Simulation summary

1. MgCdHf2O6 in R3, +3.38% shear strain between [0001] and [11-20]: PBE0@PBE theoretical bandgap energy 6.02 eV
2. hafnium zirconium oxide HfZr2O6 in P-3m1: GW (G0W0 from PBE) theoretical bandgap energy 4.84 eV
3. cubic CsPbF3 in Pm-3m, uniaxial ε_[001] = +1.5%, ε⊥ = 0: hybrid DFT (HSE06) theoretical bandgap energy 3.73 eV
4. wurtzite InAs in P6_3mc: PBEsol0 (remark: doubtful: the run may have ended in a false, metastable or unconverged electronic or spin state) theoretical bandgap energy 0.00 eV; vs experiment: InAs (wurtzite, P63mc): band gap = 0.48 eV (nanostructure, 10 K, polarized photocurrent spectroscopy)
5. HfSnS2Se2 in P3m1, uniaxial strain ∥ [11-20]: -2.25%: DFT (LDA) theoretical bandgap energy 0.35 eV
6. MoSSe in P-6m2, +5.4% shear, axes [1-100] and [11-20]: GW (G0W0 from LDA) (remark: doubtful) theoretical bandgap energy 1.04 eV; vs experiment: MoSSe (Janus 1H monolayer, P3m1): optical gap = 1.75 eV (monolayer, 77 K, photoluminescence)
7. HfPtS2Se2, sheet, +1.6% biaxial strain in its plane: PBE0@PBE theoretical bandgap energy 2.02 eV
8. cobalt manganese oxide Co6MnO8 in R-3m: DFT-PBEsol theoretical bandgap energy 0.00 eV